Within N12, the strontium calcium magnesium hydride SrCaMgH6 [P3m1] is found to have an E_f of -0.25 eV per atom.
Within TASK, C2Br3N [Cmc21] (at 3 GPa) is found to have a CBM effective mass of 1.23 m0.
Within r2SCAN, intermetallic Rh5Al3 [Cmmm] ((010) biaxial strain, ε_∥ = +2%, ε_⊥ = 0) is found to have a nearest-neighbor distance averaged over all atoms of 2.595 angstrom, a shortest Rh–neighbor distance in the first coordination shell of 2.547 angstrom and a maximum first-shell Rh–neighbour separation r_max of 3.250 angstrom.
Within r2SCAN+D3(BJ), Bi4O3Te3 [R3m] is found to have a crystallographic density D_x of 8.696 g/cm³, a nearest-neighbor distance averaged over all atoms of 2.688 angstrom, an a-axis length of 3.955 angstrom, a c of 53.58 angstrom and an average first-shell bond length around the O site of 2.613 angstrom.
CdInBr3 [Pnma] was studied in r2SCAN, where its E_f equals -1.05 eV per atom.
the calcium iridium oxide CaIrO3 [P6322] (biaxially strained by +1% in the (0001) plane) was studied in PBEsol, where its volume per atom equals 13.6 Å^3/atom. When unstrained CaIrO3 (Cmcm) is measured, the volume is 11.34 Å³/atom (diffraction).
TlInBiH [P3m1] was studied in r2SCAN+rVV10, where its elastic stiffness constant C13 equals 18.95 GPa, its elastic stiffness constant C33 equals 27.03 GPa, its elastic stiffness constant C44 equals 21.76 GPa and its ν_VRH equals 0.243.
Cd2Zn3Se5 [I-4m2] was studied in r2SCAN+D3(BJ), where its hole effective mass (harmonic mean over directions) equals 0.277 m0.
Within r2SCAN, ordered In1.5Al0.5NAs [P3m1] is found to have an a-axis length of 3.790 angstrom, a c of 12.84 angstrom, a crystallographic density D_x of 5.713 g/cm³ and a nearest-neighbor distance averaged over all atoms of 2.300 angstrom.
intermetallic Ta4CoNi [Cmme] was studied in HSE06, where its electronic DOS in a window of about ±0.4 eV centered on the Fermi energy equals 0.615 states/eV per atom.
the tantalum hafnium chromium nitride Ta2Hf3CrN6 [C2/m] (using the Ta2W3CrN6 cell parameters) was studied in PBEsol, where its electronic DOS in a window of about ±0.4 eV centered on the Fermi energy equals 0.374 states/eV per atom.
Si5S6 [C2/m] (+1.6% uniaxial deformation along [100]) was studied in PBEsol, where its volume per atom equals 17.1 Å^3/atom.
h-BN (ε = -3.6% along [1-100], all other strain components zero) was studied in rev-vdW-DF2 (remark: doubtful), where its hole effective mass (harmonic mean over directions) equals 1.077 m0.
Mg2ZrAu [I4/mmm] was studied in LDA, where its electronic DOS in a window of about ±0.2 eV centered on the Fermi energy equals 0.413 states/eV per atom.
intermetallic ScMn2In4 [I4/mmm] was studied in MACE-MPA-0 (machine-learned potential) (remark: without LO-TO splitting), where its highest Γ-point phonon frequency equals 190 1/cm.
C6Br2N4S2 [P21/c] (P = 6 GPa) was studied in r2SCAN+D3(BJ), where its volume per atom equals 13.1 Å^3/atom.
Within r2SCAN, intermetallic Rh4Ni [R-3m] is found to have a magnetic moment per atom of 0.23 μB per atom.
intermetallic Cu2NiSn [P4/mmm] (-3% uniaxial deformation along [110]) was studied in PBEsol (remark: doubtful), where its E_strain equals 7.333 meV per atom.
Within HSE06, Mg2Sb2O7 [C2/m] is found to have a theoretical minimum direct energy gap of 4.356 eV and a hole effective mass (harmonic mean over directions) of 4.252 m0.
Within HSE06, intermetallic NbMo7 [P4/mmm] (P = 10 GPa) is found to have an electronic DOS in a window of about ±0.2 eV centered on the Fermi energy of 0.382 states/eV per atom.
Sr3Ga3Si2SbO14 [P321] was studied in SevenNet-0 (machine-learned potential), where its Hill shear modulus equals 42.82 GPa, its E_VRH equals 112.1 GPa, its elastic stiffness constant C11 equals 142.6 GPa, its elastic stiffness constant C12 equals 67.02 GPa, its elastic stiffness constant C13 equals 70.57 GPa and its elastic stiffness constant C33 equals 182.9 GPa.
Within PBEsol, Tl2FeSe2 [Ibam] (remark: not the ground state; doubtful: it relaxed to a cell whose proportions differ from the given one's by over 8%) is found to have a largest local magnetic moment (spin contribution) of 2.863 Bohr magnetons.
ordered Mg0.25Hg0.5Zn0.25Te [R3m] was studied in PET-OMat-S (machine-learned potential), where its elastic stiffness constant C44 equals 12.07 GPa, its ν_VRH equals 0.325, its polycrystalline P-wave velocity equals 2.978 km s⁻¹, its polycrystalline shear wave velocity equals 1.518 km s⁻¹ and its Debye temperature from elastic wave velocities equals 155.7 K.
Within HSE06, intermetallic IrPd3 [Pm-3m] (using the IrRh3 cell parameters) is found to have a theoretical E_g of 0.00 eV.
ordered CdS0.5Se0.5 [P3m1] ([11-20]–[1-100] shear strain: +1.12%) was studied in Stillinger-Weber (force field), where its E_strain equals 0.374 meV per atom and its σ_shear equals 0.407 GPa.
Within GFN1-xTB (tight binding), the platinum selenide Pt2Se3 [R-3m] is found to have an electronic DOS in a window of about ±0.2 eV centered on the Fermi energy of 0.318 states/eV per atom.
Within PBEsol, ZnGa2SeTe3 [C2] is found to have an E_f of -0.39 eV per atom.
Within PBEsol, K3TaSeTe3 [R3m] (+0.5% uniaxial deformation along [0001]) is found to have a CBM effective mass of 0.94 m0.
Within PET-OMat-S (machine-learned potential), the strontium tin selenide Sr3SnSe [Pm-3m] is found to have a volume per atom of 39.5 Å^3/atom.
Within r2SCAN+D3(BJ)+SOC, SiP [R3m] is found to have a volume per atom of 20.3 Å^3/atom. As measured, SiP (Cmc21) has a volume of 20.64 Å³/atom (293 K, diffraction).
CsNa2TaTeSe3 [Cm] was studied in WC, where its E_f equals -1.00 eV per atom.
intermetallic CoNiCu2 [P-6m2] was studied in PBEsol, where its E_f equals 0.09 eV per atom.